Computed values

Within DFT (PBEsol), a neutral Pd vacancy (11-fold site) in Pd6GeSi2 (P31m) (27-atom cell, from the pure elements) is found to have a formation enthalpy of 1.58 eV.
Ag (#225) was studied in DFT (PBE), where its cell volume per atom equals 17.8 Å^3/atom. When it is measured, the volume is 17.05 Å³/atom (293 K, diffraction).
Within DFT (PBEsol), a (001) surface slab of SnSrP (ca. 9 Å thick, in the ordered crystal's own setting, outermost Sn sites occupied by Si) is found to have an avg. NN distance rNN of 2.397 Å, a thickness between the outermost atoms of 6.695 Å and a first-neighbor distance from a substitutional site to the film's host atoms of 2.122 Å.
A two-dimensional (2D) nanosheet of TiWTe2Se2 was studied in DFT (PBEsol), where its electronic density of states near the Fermi level (within about 0.4 eV) equals 0.599 states/eV per atom and its mixing energy relative to isostructural WTiTe4 and WTiSe4 sheets equals -13.30 meV per atom.
Within DFT (PBE), a Vac_O^{×} center (site 1 of 2) in Al3GaO6 (#146) (40-atom simulation cell, with respect to the elemental phases) is found to have a formation enthalpy of 6.42 eV.
A (001) surface slab of CdO (around 12 angstroms thick, outermost cadmium swapped out for copper) was studied in DFT (PBEsol), where its electronic density of states near the Fermi level (within about 0.2 eV) equals 0.701 states/eV per atom.
CuPt-ordered AlGaAs2 was studied in DFT (PBEsol), where its lattice parameter a equals 4.008 Å, its lattice constant c equals 19.63 Å, its D_calc equals 4.497 g/cc, its avg. NN distance rNN equals 2.453 Å and its shortest interatomic distance equals 2.452 Å.
A sheet of monoclinic InSe (C2/m) (3 layers) was studied in PBE+D3(BJ), where its electron affinity (EA) equals 4.12 eV. In the lab, InSe (layered, R3m) shows an electron affinity of 4.45 eV (few layers).
Within DFT (LDA), a Sb_Cr center in CrSiTe3 (#148) (1 in every 6 substituted) is found to have a net spin magnetization integrated over the cell of 15 μ_B and a maximum atom-resolved spin moment of 3.522 μ_B.
Ge2SSe (#11) was studied in r²SCAN+rVV10+SOC, where its calculated Eg^dir equals 1.437 eV. In experiments on Ge2SSe (alloy, Pnma), the smallest direct gap is 1.38 eV (polarised absorption and photoreflectance).
GeSb2Se2Te2 (#22) was studied in DFT (PBE), where its cell volume per atom equals 30.0 Å^3/atom.
Within DFT (LDA), the (110) facet of B3 AlP (slab thickness = 7.7 Å) is found to have a valence band maximum below the vacuum level of 5.83 eV.
Within PBE+D3(BJ), a two-dimensional (2D) nanosheet of Sc2Sb2S3Te3 (#8) (2L) is found to have a calculated Eg^dir of 0.997 eV.
Within DFT (r2SCAN), Al4NiPt2Ru (#47) is found to have a θD from the mean sound velocity of 371.4 K.
Within DFT (PBEsol), MoWNb (#42) is found to have an electronic density of states near the Fermi level (within about 0.2 eV) of 0.482 states/eV per atom and an average vF of 8.073 10⁵ m/s.
Within HSE06@PBE, a Vac_O^{×} center (3-fold site) in a sheet of MgH4ZnO4 (calculated in a cell of 20 atoms) (remark: doubtful) is found to have a valence band maximum below the vacuum level of 4.94 eV.
Within DFT (PBEsol), the (001) facet of Ta2NbV2C5 (#71) (slab thickness = 15.3 Å) is found to have a surface energy per unit area of 3.79 J/m2.
The (101) facet of Ta2Si (#140) (slab thickness = 9.8 Å) was studied in DFT (PBEsol), where its E_vac − EF equals 3.88 eV.
A Si_Ga center in GaInSeTe (#187) (Si doping level: 12.5%) was studied in PBE+D3(BJ), where its calculated maximum bandgap in the neighbourhood of the Fermi energy equals 0.222 eV and its calculated energy gap between occupied and unoccupied states equals 0.000 eV.
Within PET-OMat-S (machine-learned potential), the (010) facet of TiHfS4 (#7) (slab thickness = 17.9 Å) is found to have a surface energy per unit area of 0.31 J/m2.
The (0001) surface of LuF3 (P-3c1) (3.4 Å film) was studied in DFT (PBEsol), where its valence band maximum below the vacuum level equals 8.55 eV.
MnCsI3 (#194) was studied in DFT (PBEsol), where its maximum atom-resolved spin moment equals 4.340 μ_B. Experiment gives MnCsI3 (P63/mmc) an ordered moment of 3.7 μB (powder, for Mn, neutron diffraction).
A sheet of Bi2Sb2Se3Te3 (C2/m) (2 layers) was studied in PBEsol+D3, where its valence band maximum below the vacuum level equals 5.06 eV.
A sheet of WReMoS6 was studied in DFT (LDA) (remark: doubtful: it includes the strain energy of another functional's geometry), where its mixing energy relative to isostructural WMo2S6 and WRe2S6 sheets equals 11.08 meV per atom.